Task: estimate the r2SCAN meta-GGA result for BeMgH2F2 [C2].
Answer: static dielectric constant 3.6

Task: estimate the r2SCAN meta-GGA result for MgScBa [Imma].
Answer: volume 35.2 Å³ per atom

Task: estimate the r2SCAN meta-GGA result for Ir2NiGa [P4/mmm].
Answer: formation energy -0.21 eV per atom

Experimentally, TaCr2 (P63/mmc) has a volume of 14.11 Å³/atom (diffraction).
Q: What does HSE06 hybrid DFT give for TaCr2 [Fd-3m]?
A: The volume is 13.5 Å³ per atom.

Task: estimate the HSE06 hybrid DFT result for NaKCsSb [P-3m1] (uniaxially strained by -4.5% along [11-20]).
Answer: lowest optical phonon at the zone centre (negative if imaginary) 32.57 cm⁻¹

Q: What does DFT (PBEsol) give for AlV [Cmmm]?
A: The phonon-limited resistivity at 300 K is 13.0 μΩ cm.

Q: What does rSCAN give for PbCs2Cl2At2 [I4/mmm] (under 3 GPa)?
A: The calculated band gap is 2.45 eV.

Q: What does r2SCAN meta-GGA give for PbSn5O8 [P-1]?
A: The mean electronic relative permittivity is 6.348 and the long-wavelength refractive index (mean over directions) is 2.520.

Q: What does r2SCAN meta-GGA give for trigonal silver fulminate (AgNCO) [R-3] (at 8 GPa) (remark: doubtful: two programs disagree under PBEsol)?
A: The longest distance from N to its first shell of neighbours is 1.232 Å.

Task: estimate the MACE-MPA-0 (machine-learned potential) result for Sc3InN4 [P4/mmm] (+1.5% uniaxial strain along [001]).
Answer: energy relative to the unstrained cell 2.101 meV/atom and uniaxial stress, positive in tension 3.655 GPa

Q: What does DFT (PBEsol) give for K2CaMgP2 [P-4m2] (remark: without LO-TO splitting)?
A: The highest zone-center phonon is 304 cm⁻¹.

Task: estimate the HSE06 hybrid DFT result for GeSi6C [P-42m] (remark: doubtful: it includes the strain energy of another functional's geometry).
Answer: formation energy 0.20 eV per atom

Q: What does DFT (PBEsol) give for HfTaSi [Ima2]?
A: The lowest optical phonon at the zone centre (negative if imaginary) is 109.8 cm⁻¹, the electron-phonon coupling constant λ is 0.379 and the electrons' mean free path at 300 K is 5.326 nm.

Q: What does PET-OMAD-S (machine-learned potential) give for SiGe8C [R3m]?
A: The lowest optical phonon at the zone centre (negative if imaginary) is 45.21 cm⁻¹.

Task: estimate the DFT-LDA result for MoCs2OCl5 [I4mm].
Answer: largest spin moment on one atom 0.894 μB

Q: What does SevenNet-l3i5 (machine-learned potential) give for ZnCaSrN2 [I4mm]?
A: The lowest optical phonon at the zone centre (negative if imaginary) is 114.3 cm⁻¹.

Q: What does r2SCAN meta-GGA give for ZnCu3 [Pmm2]?
A: The density is 8.926 g/cm³, the mean distance to the nearest neighbour is 2.550 Å, the lattice constant a is 2.567 Å, the lattice constant b is 4.185 Å, the lattice constant c is 4.434 Å and the mean distance from the Zn site to its 12 nearest neighbours is 2.565 Å.

Experiment gives unstrained Si (4-layer polytype, P63/mmc) a highest zone-centre phonon of 516 cm⁻¹ (powder, Raman at room temperature).
Q: What does SCC-DFTB (tight binding) give for hexagonal diamond Si [P63/mmc] (-2% biaxial strain in the (11-20) plane) (remark: without LO-TO splitting)?
A: The highest zone-center phonon is 515 cm⁻¹.

Task: estimate the DFT (PBEsol) result for ZrLi2Rb2Te4 [C222].
Answer: elastic Debye temperature 141.6 K

Task: estimate the PBEsol+DMFT result for delafossite copper aluminum dioxide [R-3m] ((11-20) biaxial strain, ε = -3%).
Answer: largest lasting moment of a d shell in the paramagnet 0.000 μB and largest instantaneous moment of a d shell 0.383 μB

Q: What does r2SCAN+SOC give for AgTiHf [P4/nmm]?
A: The density of states within about 0.2 eV of the Fermi level is 0.418 states/eV per atom.

Task: estimate the HSE12s result for Al2Ru3W [P4/mmm].
Answer: volume 13.6 Å³ per atom

Q: What does optB88-vdW give for PbPdF6 [R-3] ((0001) biaxial strain, ε = +1%)?
A: The volume is 15.6 Å³ per atom.

Q: What does Hartree-Fock give for Mg2SnTl2Te4 [C2/m]?
A: The calculated band gap is 5.44 eV.